Calculated properties

r2SCAN predicts that La2Ni3RhGe4 (C222) has a density of electronic states g(E) within roughly 0.4 eV on either side of the Fermi level of 0.588 states/eV per atom.

r2SCAN gives RuCoPbO6 (P312) a formation energy from the elements of -1.11 eV atom⁻¹.

vdW-DF-C09 gives F substituting for O (6-fold site) in La2O3 (C2/m) (under -1% of biaxial strain in the (11-20) plane, 1 in 18) (remark: doubtful) a total spin magnetic moment of the cell of 0.055 μ_B and a largest atomic spin magnetic moment of 0.005 μ_B.

DD-r2SCANH gives Ta-site Pd (Pd_Ta) in Ta2O5 (Cmmm) (x_Pd = 25%) (remark: doubtful) a computed largest energy gap near the Fermi level of 1.059 eV and a computed energy separation between the highest filled and lowest empty states of 1.059 eV. Measurements on undoped Ta2O5 (phase not stated) find a band gap of 4.2 eV (300 K).

r2SCAN-L gives W3PN2 (R32) (remark: doubtful: the cell and its end members may not have kept one structure) an enthalpy of mixing ΔH_mix from the P-6m2 end members WN and WP of 236.3 meV atom⁻¹.

PBEsol gives Ag5ZnSb (P4/mmm) a formation energy from the elements of 0.07 eV atom⁻¹.

PBEsol gives a (10-10) surface slab of Mn3Cu4Ge2 (~12 Å thick, indexed on the ordered crystal's axes, outermost Cu replaced by Au) a magnetization M of 1.06 μB per atom.

r2SCAN gives Mn4Co3Ni(100) (I4/mmm) (6.0 Å thick film) a density of electronic states g(E) within roughly 0.2 eV on either side of the Fermi level of 0.485 states/eV per atom and a largest atomic spin magnetic moment of 3.769 μ_B.

PBEsol gives anti-CdCl2-type Cs2O(11-20) (10.3 Å thick film) a VBM depth below vacuum of 2.27 eV.

HSE06 gives Zn substituting for In in MgRh3In2 (P-3m1) (1 in 12) a density of electronic states g(E) within roughly 0.4 eV on either side of the Fermi level of 0.249 states/eV per atom.

HSE06 predicts that CsAuO (I4/mmm) has a ρ of 6.932 g/cm^3, an average nearest-neighbour interatomic distance of 2.371 Å, a unit-cell parameter a of 10.31 Å, a cell length c of 6.237 Å and a mean bond length at the Cs site for 4-fold coordination of 3.096 Å. In the lab, it shows a = 10.16, c = 6.17 Å (diffraction). In the lab, CsAuO (tetragonal, KAgO type, I-4) shows a density of 7.26 g/cm³ (directly measured density).

r2SCAN+SOC predicts that Ag3Cu7(110) (P4mm) (7.7 Å thick film) (remark: doubtful: it includes the strain energy of another functional's geometry) has a surface formation energy of 1.38 J m⁻².